Calculated properties

[HSE06] PdIn2 (space group I4/mcm, No. 140): frequency of the lowest Γ-point optical mode (negative values denote imaginary frequencies) = 77.63 cm⁻¹
[r²SCAN] TiVNi (space group I4mm, No. 107): DOS within ~0.2 eV of E_F = 1.024 states/eV per atom, ⟨v_F⟩ = 2.426 10⁵ m/s, unscreened plasma energy averaged over polarisation directions = 4.215 eV, intraband plasma energy for polarisation parallel to the basal plane = 3.983 eV, Drude plasma energy ħω_p along the c axis = 4.644 eV, orientation-averaged ρλ product = 8.853 10⁻¹⁶ Ω m²
[r²SCAN+D3(BJ)] SnPt3S8 (space group P-3m1, No. 164): frequency of the lowest Γ-point optical mode (negative values denote imaginary frequencies) = 22.74 cm⁻¹
[r²SCAN] ordered Mg0.5Cd0.5Te (space group R3m, No. 160), -2% uniaxial strain along [0001]: strain energy = 2.202 meV/atom, uniaxial stress (+ tensile, − compressive) = -0.975 GPa
[HSE06] Li3AsSe3S (space group Cm, No. 8): calculated lowest direct band-gap energy E_dir = 2.557 eV
[r²SCAN] CsBe4P3 (space group P4/mmm, No. 123), at 16 GPa: V/N = 14.1 A^3/atom
[TASK] GaAlB2P4 (space group Amm2), -3% biaxial strain in the (001) plane: calculated lowest direct band-gap energy E_dir = 1.323 eV
[PET-OMat-S (machine-learned potential)] In2GaAl3As4Sb2 (space group Cm, No. 8): V/N = 27.7 A^3/atom
[PET-MAD-S 1.6 (machine-learned potential)] Ra2YSbO6 (space group Fm-3m, No. 225) (remark: without LO-TO splitting): top zone-centre optical mode = 657 cm⁻¹
[GGA-PBEsol] Zn2Ni3Si (space group R-3m, No. 166): bulk elastic modulus = 173 GPa
[HSE06] ScZrRuIr (space group F-43m, No. 216): calculated VBM–CBM gap = 0.00 eV
[PET-MAD-S 1.6 (machine-learned potential)] Cr6S (space group P-31m): elastic constant C44 = 70.58 GPa, Hill-averaged Poisson ratio = 0.439, polycrystalline longitudinal elastic wave velocity v_l = 5.995 km/s, shear sound speed (polycrystalline) = 1.984 km/s, Debye temperature from elastic constants = 292.4 K
[r²SCAN] Li3Cl2At (space group Imm2, No. 44), -2.4% biaxial strain in the (001) plane: lattice parameter a = 4.122 Å, unit cell dimension b = 12.34 Å, c = 5.830 Å, mass density = 3.377 g/cc, mean NN distance = 2.448 Å, min. Li–1NN distance = 2.372 Å
[GGA-PBEsol] ordered InP0.4Sb0.6 (space group R3m, No. 160) (remark: without LO-TO splitting): top zone-centre optical mode = 300 cm⁻¹
[HSE06] K2PF5 (space group I4mm, No. 107) (remark: doubtful: it includes the strain energy of another functional's geometry): formation energy from the elements = -2.59 eV per atom
[r²SCAN] RhCu3 (space group I4/mmm, No. 139): ρ_ph(300 K) in the ab plane = 24.55 uOhm cm, phonon contribution to the c-axis resistivity at 300 K = 32.21 uOhm cm, λ_e-ph = 0.160, mean free path of electrons at 300 K = 9.918 nm
[r²SCAN] PdSe2 (space group Pbca, No. 61), +2% uniaxial strain along [100]: calculated VBM–CBM gap = 0.00 eV [observed: unstrained PdSe2 (Pbca): band gap = 0.4 eV (powder, resistivity)]
[r²SCAN+D3(BJ)-ATM] TiGeO4 (space group Cmmm, No. 65): mean electronic dielectric constant ε_∞ = 5.367, zero-frequency electronic refractive index (directional average) = 2.317
[PET-OMAD-S (machine-learned potential)] CuIn3As2Se2 (space group P-4m2, No. 115): Voigt–Reuss–Hill shear modulus = 22.49 GPa, polycrystalline Young's modulus (Hill) = 59.48 GPa, elastic constant C11 = 95.14 GPa, elastic constant C12 = 28.38 GPa, elastic constant C13 = 46.01 GPa, elastic constant C33 = 71.61 GPa
[HISS] Mo2Cu (space group I4/mmm): DOS within ~0.2 eV of E_F = 0.762 states/eV per atom, ⟨v_F⟩ = 3.910 10⁵ m/s
[r²SCAN0+SOC] LaSe2 (space group Immm, No. 71): V/N = 29.7 A^3/atom
[SevenNet-l3i5 (machine-learned potential)] Nb6C2ON3 (space group Cm), +2.4% biaxial strain in the (001) plane, other dimensions held (remark: without LO-TO splitting): top zone-centre optical mode = 639 cm⁻¹
[PET-OMat-S (machine-learned potential)] ZrTiCSe (space group R3m): bulk elastic modulus = 154 GPa
[r²SCAN] LuSc2InN4 (space group I4/mmm, No. 139): Tr(κ_L)/3 at 300 K = 14.78 W m⁻¹ K⁻¹, κ_L perpendicular to c at 300 K = 15.60 W m⁻¹ K⁻¹, c-axis lattice thermal conductivity at 300 K = 13.14 W m⁻¹ K⁻¹, average lattice thermal conductivity of the isotopically pure crystal at 300 K = 14.79 W m⁻¹ K⁻¹